Simulation summary

monoclinic thallium mercury zinc telluride (Tl4HgZn5Te8) (C2)
functional: HSE06
computed Eg: 1.73 eV

tetragonal thallium gallium telluride (TlGaTe2) (I4/mcm)
functional: HSE06
computed Eg: 1.01 eV
expt.: band gap 0.84 eV (thermal gap from electrical transport)

rhombohedral CdZnSeS (R3m)
functional: HSE06
computed Eg: 2.15 eV
expt.: Cd0.5Zn0.5S0.5Se0.5 (wurtzite, P63mc): band gap 2.45 eV (film, 300 K, optical transmission)

trigonal copper gallium aluminum oxide (Cu2GaAlO4) (P-3m1)
functional: an optimally tuned hybrid with spin-orbit coupling
computed Eg: 3.41 eV
expt.: CuAl0.5Ga0.5O2 (alloy, R-3m): band gap 2.84 eV (optical absorption)

rhombohedral Ti7SiO16 (R-3)
functional: r2SCANh
computed Eg: 2.50 eV

rhombohedral NaSbS2 (R-3m)
functional: r2SCAN
computed Eg: 1.23 eV
expt.: NaSbS2 (C2/c): optical gap 1.73 eV (at room temperature, by diffuse reflectance, on a powder)

weberite-type Y3TaO7 (C222_1)
functional: HSE06
computed Eg: 5.18 eV

monoclinic zinc aluminum tin nitride (ZnAl2SnN4) (Pc)
functional: DD-r2SCANH with spin-orbit coupling
computed Eg: 3.80 eV